Within PBE0@PBE, cubic Rb2TeI6 is found to have a calculated direct band gap of 2.894 eV.
Within HSE03, BN (space group Fmm2) (+4.5% biaxial strain in the (010) plane) is found to have a calculated direct band gap of 5.293 eV. Experimentally, BN (hexagonal (h-BN), P63/mmc) has a smallest direct gap of 6.4 eV (film, 300 K, photocurrent spectroscopy).
Within HSE06@PBE, Te2MoO9 (space group P-3m1) (pressurized to 6 GPa) is found to have a calculated direct band gap of 2.766 eV.
the scandium aluminum carbide ScAl3C3 (space group P63/mmc) (+1% uniaxial deformation along [0001], cell otherwise fixed) was studied in HSE03 (remark: doubtful: the step to a band edge, which was taken from another method's bands, may not hold here), where its calculated direct band gap equals 2.172 eV.
Within PBE0, In6P4SbAs (space group Cm) is found to have a calculated direct band gap of 1.575 eV.
Within r2SCAN meta-GGA, the barium zirconium titanium oxide Ba2ZrTiO6 (space group Fm-3m) is found to have a calculated direct band gap of 2.851 eV.
Within DFT (PBE), the magnesium zinc telluride MgZnTe2 (space group R3m) (uniaxially strained by -1.5% along [11-20]) is found to have a calculated direct band gap of 1.367 eV.
the magnesium zinc oxide MgZnO2 (space group P3m1) (-2% biaxial strain parallel to (10-10)) was studied in PBE0@PBE, where its calculated direct band gap equals 5.036 eV. As measured, MgZnO2 (alloy, P63mc) has a band gap of 4.5 eV (film).
Sn2CO6 (space group C2) was studied in PBE0@PBE, where its calculated direct band gap equals 4.012 eV.
Within revPBE, the yttrium scandium indium nitride YScInN3 (space group Imm2) (constrained to the YScGaN3 lattice) is found to have a calculated direct band gap of 1.760 eV.
tetragonal zircon BiVO4 was studied in GLLB-SC, where its calculated direct band gap equals 3.685 eV.
NaLiAsPN4 (space group I-4) (uniaxially strained by +1.5% along [001]) was studied in HSE06@PBE, where its calculated direct band gap equals 5.915 eV.
Within r2SCAN meta-GGA, cubic perovskite CsPbF3 (+1% biaxial strain parallel to (001)) is found to have a calculated direct band gap of 3.152 eV.
InGaN2 (space group P-4m2) (+1% biaxial strain in the (001) plane, other dimensions held) was studied in GW (G₀W₀@PBE), where its calculated direct band gap equals 0.809 eV. Experiment gives In0.5Ga0.5N (alloy, wurtzite, P63mc) a band gap of 1.75 eV (film, 295 K, optical absorption).
sulvanite Cu3NbS4 (space group P-43m) was studied in TPSS, where its calculated direct band gap equals 2.103 eV.
the cadmium zinc sulfide CdZn2S3 (space group P3m1) (uniaxially strained by +1.5% along [11-20]) was studied in DFT (PBE), where its calculated direct band gap equals 1.345 eV.